DFT results

LaPt2SnP (P4/nmm), (110) surface, 8.9 Å film by DFT-HSE06 (remark: doubtful: it includes the strain energy of another functional's geometry) → E_surf 0.98 J m-2
Al7Ni (Fm-3m, No. 225), V(Al) (q = 0) (next to 12 Al), Al-rich limit, 64-atom supercell by DFT-r2SCAN → energy of formation 0.62 eV
ZrHf2Se6 (C2/m, No. 12), atomically thin sheet, 2L by r2SCAN+rVV10 → CBM depth below vacuum 5.10 eV
Cd2BeSeTe2 (I-4m2, No. 119), (100) surface plane, 6.4 Å thick layer by DFT-PBEsol → computed energy band gap 1.11 eV
MgBi2Te4, sheet by DFT-PBEsol → CBM depth below vacuum 4.20 eV
AlPtHf (P-62c, No. 190), Sc(Hf), site fraction 1/12 by DFT-r2SCAN → density of states within about 0.4 eV of the Fermi energy 0.378 states/eV per atom
CuLaOTe (P4/nmm, No. 129), V(La) (q = 0), 32-atom simulation cell by DFT-r2SCAN → computed widest band gap in the vicinity of the Fermi level 1.858 eV, computed occupied-unoccupied gap 0.000 eV [experimental value: undoped CuLaOTe (P4/nmm): band gap 2.31 eV (298 K, bulk)]
GaIn2Mg7 (P3m1, No. 156), V(Mg) (q = 0) (next to 3 Ga, 3 In and 8 Mg), 40-atom simulation cell by DFT-r2SCAN → density of states within about 0.4 eV of the Fermi energy 0.330 states/eV per atom
GaCuBr4 (I-4, No. 82), Te(Br), site fraction 1/20 by DFT-HSE06 (remark: doubtful: the result may have an error that comes from the set-up or the analysis) → highest spin moment of any atom 0.374 Bohr magnetons
ZnCd2S2Te (P3m1, No. 156), (11-20) surface plane, 6.2 Å thick layer by DFT-r2SCAN → computed energy band gap 1.97 eV
Pd4AuSn (C2/m), (110) surface, 3.6 Å film by DFT-r2SCAN → E_surf 1.53 J m-2
WZr2Hf3Si6C12 (P31m, No. 157) by PET-OMat-S (machine-learned potential) → volume 13.1 Å3/atom
In3Au6Sb2 (P21/c, No. 14), (001) surface plane, 9.8 Å thick layer by HISS (remark: doubtful: the cells may differ in a second way, such as a distortion that only some of them made, so their differences needn't come from the stated change) → density of states within about 0.2 eV of the Fermi energy 0.320 states/eV per atom
Bi2Li2SrBaTe6 (Pm, No. 6) by DFT (LDA) (remark: doubtful: it includes the strain energy of another functional's geometry) → alloy formation enthalpy from the P21/m parent compounds BaLiBiTe3 and SrLiBiTe3 2.959 meV/atom
SnPd4Sc2Mg (R-3m, No. 166), (11-20) surface plane, 11.4 Å thick layer by HISS (remark: doubtful: it includes the strain energy of another functional's geometry) → E_surf 1.27 J m-2
Ni3Ti-type Pt3Ti, Y(Ti) (site 2 of 2), site fraction 1/12 by DFT-r2SCAN → density of states within about 0.4 eV of the Fermi energy 0.448 states/eV per atom
MgHg3S4 (P-4m2) by DFT-PBEsol (remark: doubtful: two programs disagree under PBEsol) → volume 24.8 Å3/atom
Sn8Au2PdAg3 (Pm, No. 6) by DFT-r2SCAN → formation enthalpy -0.06 eV/atom
AuSbTe (C2/c, No. 15), (110) surface plane, 4.2 Å thick layer by vdW-DF2 → CBM depth below vacuum 4.12 eV
Sn2Ir2Mg (Pmmn, No. 59), V(Mg) (q = 0), 30-atom cell, μ_i = μ_i(pure element) by SevenNet-l3i5 (machine-learned potential) → energy of formation 2.20 eV
Pd2Mg4Ca (P42/mnm, No. 136), (001) surface plane, 11.0 Å thick layer by DFT-r2SCAN → workfunction 3.72 eV
Zr8C5N (Immm) by PET-OMAD-S (machine-learned potential) → formation enthalpy -1.01 eV/atom
fergusonite NbYO4 (C2/c, No. 15), Cd(Nb), site fraction 1/4 by DD-PBE0 → computed widest band gap in the vicinity of the Fermi level 2.547 eV, computed occupied-unoccupied gap 1.685 eV, total magnetic moment per cell 3 Bohr magnetons, highest spin moment of any atom 0.535 Bohr magnetons [experimental value: undoped NbYO4 (monoclinic fergusonite, C2/c): band gap 4.55 eV (powder, UV-vis diffuse reflectance)]
Co3Fe2, slab model of the (0001) surface, roughly 10 Å in thickness, a {111} face of the cubic parent, outermost iron substituted with manganese by PBEsol+SOC (remark: doubtful) → workfunction 5.41 eV